Computed values

## ZrPtS4 [P2/m], -1.5% uniaxial strain along [010]
PBE+D3(BJ) results
electron effective mass: 0.42 mₑ

## trigonal CuI [P3m1], biaxial ε∥ = +2%, (0001) plane
GLLB-SC results
electron effective mass: 0.23 mₑ
experimental value: unstrained CuI (F-43m): electron mass 0.3 m_e (quoted handbook value)